DFT results

At the PBEsol level, HfSiSe in P4/nmm (-1% biaxial strain in the (100) plane) (remark: without LO-TO splitting) shows a maximum zone-center phonon frequency (no LO-TO splitting) of 341 cm^-1.
According to optPBE-vdW, KBiSTe in R3m (remark: without LO-TO splitting) has a maximum zone-center phonon frequency (no LO-TO splitting) of 199 cm^-1.
According to MACE-MPA-0 (machine-learned potential), CrFe3S6 (chromium iron sulfide) in R-3 (remark: without LO-TO splitting) has a maximum zone-center phonon frequency (no LO-TO splitting) of 287 cm^-1.
Experiment gives CrSi2 (P6222) a highest zone-centre phonon of 456 cm⁻¹ (the highest Raman-active mode, at 295 K, by Raman spectroscopy, on a single crystal). At the SevenNet-l3i5 (machine-learned potential) level, C40 CrSi2 in P6222 (under uniaxial strain of +1% in the [0001] direction, other dimensions fixed) (remark: without LO-TO splitting) shows a maximum zone-center phonon frequency (no LO-TO splitting) of 379 cm^-1.
According to PBEsol, MgBeZn2Se4 (magnesium beryllium zinc selenide) in I-42m (remark: without LO-TO splitting) has a maximum zone-center phonon frequency (no LO-TO splitting) of 481 cm^-1.
At the MACE-MPA-0 (machine-learned potential) level, Ca2HfNbSe6 (calcium hafnium niobium selenide) in P4/mmm (remark: without LO-TO splitting) shows a maximum zone-center phonon frequency (no LO-TO splitting) of 253 cm^-1.
At the HSE06 level, intermetallic Ta3PdPt2 in P4/mmm (remark: without LO-TO splitting) shows a maximum zone-center phonon frequency (no LO-TO splitting) of 191 cm^-1.
At the r2SCAN level, intermetallic MnPtAu2 in P4/mmm (remark: not the ground state; without LO-TO splitting) shows a maximum zone-center phonon frequency (no LO-TO splitting) of 184 cm^-1.